{"formula": "orthorhombic Co12Ti3Ta", "sg": "#71", "case": "at 4.5 gigapascals", "xc": "PBEsol", "magnetic moment per atom [μB/atom]": 0.6}
{"formula": "tetragonal Fe5B2Si", "sg": "#140", "case": "at 3 gigapascals", "expt.": "Fe5B2Si (tetragonal Cr5B3 type, I4/mcm) at ambient pressure: saturation moment per atom = 1.133 μB (ceramic, 5 K, SQUID magnetometry)", "xc": "PBEsol", "magnetic moment per atom [μB/atom]": 1.0}
{"formula": "tetragonal CrN", "sg": "#139", "case": "uniaxial strain ε = -3% along [100]", "xc": "PBEsol", "magnetic moment per atom [μB/atom]": 0.0}
{"formula": "cubic LiPd2Mn", "sg": "#225", "case": "at the lattice parameters of MnPd2Ga", "xc": "LDA", "magnetic moment per atom [μB/atom]": 1.1}
{"formula": "tetragonal NiCo2Ta", "sg": "#119", "case": "shear strain of +3% between the [100] and [001] directions", "xc": "SOGGA", "magnetic moment per atom [μB/atom]": 0.4}
{"formula": "rhombohedral NiCl3", "sg": "#167", "xc": "HSE12", "magnetic moment per atom [μB/atom]": 0.2}
{"formula": "UAgSn", "sg": "P63/mmc", "xc": "WC", "magnetic moment per atom [μB/atom]": 0.9}
{"formula": "Ti2Co4NiIr", "sg": "P4/mmm", "case": "on the lattice of Ti2Co4IrPt", "xc": "r2SCAN", "remark": "doubtful", "magnetic moment per atom [μB/atom]": 0.6}